compound, space group, case, method, remark, result, experimental value
Sc3PtC, Pm-3m, -, "the learned potential PET-MAD, at its own relaxed structure and not DFT's", -, mean atomic volume of the MLFF-optimized structure 17.19 Å^3/atom; ML-potential energy of formation for structures optimised with the same potential -0.858 eV/atom; MLIP energy above competing phases (MLIP-relaxed structures) 85 meV/atom, -
Ra3BiBO3, P-42_1m, (101) face, r2SCAN+rVV10, -, surface energy γ 0.6 J/m^2, -
"SnS grown in a hydrogen ambient (10^−2.5 bar, 700 °C, anion share 1) with Na at a doping level of 10^18 cm⁻³ and given a post-growth anneal at 275 °C", -, -, r2SCAN, "hydrogen from H2 or its compound with the anion, whichever gives it the lower chemical potential", log10 of the hole concentration in cm⁻³ 20.41; acceptor energy level 0.00141 eV; compensating charge density (log10 of the value in cm⁻³) 15.05; dopant supersaturation -0.663 eV, -
Tl2C2O5, C2/c, -, DD-RSH-CAM with spin-orbit coupling, -, computed minimum direct energy gap less the fundamental gap with the dielectric-dependent range-separated hybrid DD-RSH-CAM 0.26 eV, -
BaCu2Te2, I4/mmm, -, HSE06, -, computed bandgap energy 0.8 eV, -
Ca2YPt, P2_1/c, -, r2SCAN, -, E_f -0.7 eV/atom, -
Li2WN2, P6_3/mmc, -, r2SCAN, -, mass density 8.62 g cm⁻³; energy of cohesion 4.95 eV/atom, -
Mg2Au, Pnma, (012) surface, r2SCAN, -, surface energy γ 1.0 J/m^2, -
KIO3, P2_13, -, r2SCAN+rVV10, -, mass density 3.73 g cm⁻³; E_hull (compound itself excluded from the hull) 27 meV/atom; energy of cohesion 3.21 eV/atom, KIO3 (monoclinic): density 3.93 g/cm³ (305 K)
ZnBeS2, Pna2_1, phosphorus replacing sulfur (P_S), "the study of a defect (r2SCAN+rVV10, against HSE06's band edges, with one trapped carrier's self-interaction removed)", -, E_f(defect) at EF = (EV + EC)/2 for the most favorable chemical potentials 0.46 eV, -
"SiO2: α-quartz with 1 N, 2 Na and 2 H added, and 1 O removed, in charge state +1, structure 3708ce", -, -, PBEsol, -, net change in energy since the start 0.18 eV, -
CsLiO, Cmce, (010) face, r2SCAN+rVV10, -, ionization potential (semilocal DFT) 2.45 eV; E_vac − E_CBM (semilocal DFT) -0.44 eV, -
hibonite (CaAl12O19), -, -, r2SCAN, -, average volume per atom 9 Å^3/atom, -
BaLa3Ga6, Amm2, -, "r2SCAN, with faces that a learned potential relaxed and DFT didn't", -, energy of formation of a 5 nm nanocrystal based on surface slabs optimised with an ML potential instead of DFT -0.516 eV/atom, -
NaCl-type LuTe, -, -, PBE, -, average volume per atom 28 Å^3/atom, volume 26.48 Å³/atom (diffraction)
BaSb2, Cmcm, -, PBE, -, E_f -0.7 eV/atom, -
2H-BaCoO3, P6_3/mmc, -, r2SCAN+U, -, average volume per atom 13 Å^3/atom, BaCoO3 (P-6m2): volume 13.11 Å³/atom (diffraction)
LaTiSbO6, P312, -, r2SCAN, -, E_f -2.8 eV/atom, -
HP1-SiS2, P21/c, -, "PBEsol, harmonic", -, "minimum PBEsol ω_opt at Γ (< 0 if imaginary) 69 cm-1; PBEsol maximum zone-center phonon frequency without the nonanalytic term 594 cm-1; lowest cell-doubling zone-boundary phonon frequency from PBEsol (imaginary frequencies given as negative) 15 cm-1; largest imaginary phonon frequency from PBEsol (shown as negative, 0 if none) 0 cm-1; maximum phonon frequency (PBEsol) 611 cm-1; average phonon frequency (PBEsol) 296 cm-1", "SiS2 (bulk chain structure of edge-sharing tetrahedra, Ibam): highest zone-centre phonon 630 cm⁻¹ (Raman)"
K2PtF6, P-3m1, -, an optimally tuned hybrid (PBE-based), -, tuned short-range exact-exchange admixture 41.8 %; ⟨r²⟩ − ⟨r⟩² of the Wannier function used for tuning 2.50 Å², -
BaSc4Au4, P4/nmm, -, r2SCAN, -, magnetic moment 0.1 μ_B/atom, -
Ti5Rh4Bi2, I4/mmm, -, r2SCAN+rVV10, -, magnetic moment 0.0 μ_B/atom, -
K2CdBr2F2, I4/mmm, -, HSE06, -, computed direct gap Eg^dir 4.67 eV, -
H|Ge1Si1|F with 6×10¹² holes per cm², -, -, "LDA (rigid bands)", -, Stark-induced change in the band gap 0 meV, -